1. LaYAl2O6 (Imm2), +1% biaxial strain in the (001) plane: MACE-MPA-0 (machine-learned potential) V/N 11 Å3/atom
2. tetragonal SrZnSn2O6 (strontium zinc tin oxide) (P4/mmm): r²SCAN V/N 13 Å3/atom
3. orthorhombic ordered Sn0.5Ge0.5O (Cmc2_1), at 4.5 GPa: rev-vdW-DF2 V/N 15 Å3/atom
4. tetragonal Ba3Sn2TiO9 (barium tin titanium oxide) (P4/mmm): GGA-PBEsol V/N 14 Å3/atom
5. monoclinic YSc2AlN4 (yttrium scandium aluminum nitride) (C2/m), +2% biaxial strain in the (100) plane: GGA-PBE V/N 12 Å3/atom
6. C15 CaAl2 (Fd-3m): SCAN V/N 21 Å3/atom [observed: volume = 21.49 Å³/atom (diffraction)]
7. tetragonal ordered Hf0.5Zr0.5O2 (P-4m2), +0.8% uniaxial strain along [001]: GGA-PBEsol V/N 11 Å3/atom
8. Pb2CoWS6 (Fm-3m), at 8 GPa: MACE-MPA-0 (machine-learned potential) V/N 19 Å3/atom
9. tetragonal MnFePt2 intermetallic (I-4m2): MACE-MPA-0 (machine-learned potential) V/N 14 Å3/atom
10. rhombohedral ordered Ga0.5Al1.5O3 (R3): GGA-PBE V/N 9 Å3/atom
11. GeO2 (Fm-3m): PBE+D3(BJ) V/N 9 Å3/atom [observed: GeO2 (P42/mnm): volume = 9.21 Å³/atom (diffraction)]
12. tetragonal Fe5B2Si (I4/mcm): SevenNet-l3i5 (machine-learned potential) V/N 10 Å3/atom
13. orthorhombic ScNbO4 (scandium orthoniobate) (Cmmm): GGA-PBEsol V/N 12 Å3/atom
14. cubic AgAl5Se8 (silver aluminum selenide) (F-43m), -1.5% biaxial strain in the (001) plane: GGA-PBE V/N 22 Å3/atom
15. K3NaCr2O8 (P-3m1), -1% biaxial strain in the (10-10) plane: GGA-PBEsol V/N 15 Å3/atom [observed: unstrained K3NaCr2O8 (P-3m1): volume = 15.96 Å³/atom (diffraction)]
16. pseudocubic cadmium indium selenide, -3.6% uniaxial strain along [100]: PBE+D3(BJ) V/N 29 Å3/atom